Computed values

We ran DFT-PBEsol on SnSi7C4Ge4 (space group P3m1) (+1.6% biaxial strain in the (0001) plane) and found that its mean atomic volume is 16.4 Å³/atom.

When Pb4S3Te (space group Cc) (P1 order with 42% unlike pairs) is calculated with DFT (LDA), the mean atomic volume is 27.1 Å³/atom.

When TaVN$_2$ (space group Imm2) is calculated with PET-OMat-S (machine-learned potential), the mean atomic volume is 9.9 Å³/atom.

When B27-TiB is calculated with DFT-PBE, the mean atomic volume is 10.7 Å³/atom. As measured, it has a volume of 10.67 Å³/atom (diffraction).